First-principles data

Hf₅Ni [P4/mmm, No. 123] | HSE06 | calculated E_gap 0.00 eV
CdSrBiAsO₆ [R3, No. 146] | HSE06 | calculated E_gap 3.32 eV
Y2AlSi2 [Immm], +1% biaxial strain in the (001) plane | HISS | calculated E_gap 0.00 eV
GeSi₅C₆ [Pmm2, No. 25], at the lattice parameters of SnSi₅C₆ | HSE06 | calculated E_gap 2.20 eV
CaCuO2 [P4/mmm], +2% uniaxial strain along [100], other dimensions held | HSE06 | calculated E_gap 0.00 eV [expt.: unstrained CaCuO2 (P4/mmm): band gap 1.5 eV]
ZrAgSn [P6₃mc, No. 186] | r²SCAN | calculated E_gap 0.00 eV
Rb2NaLiSe2 [P-4m2] | GW (G₀W₀@HSE06) | calculated E_gap 4.21 eV
1T-germanium diiodide, +0.75% equibiaxial strain in (0001) | HSE06 | calculated E_gap 2.58 eV [expt.: unstrained GeI2 (P-3m1): band gap 2.59 eV (optical measurement)]
Co₂NiCu₃Sn₆ [R3̄, No. 148], under 12 GPa | LDA | calculated E_gap 0.00 eV
defect chalcopyrite manganese thiogallate, +1.5% equibiaxial strain in (001) | HSE06 | calculated E_gap 3.25 eV [expt.: unstrained MnGa2S4 (I-4): band gap 3.47 eV (single crystal, in the basal plane, spectroscopic ellipsometry)]
YIr2Sn [I4/mmm] | HSE06 | calculated E_gap 0.00 eV
BaInO6I [P312] | HSE06 | calculated E_gap 4.23 eV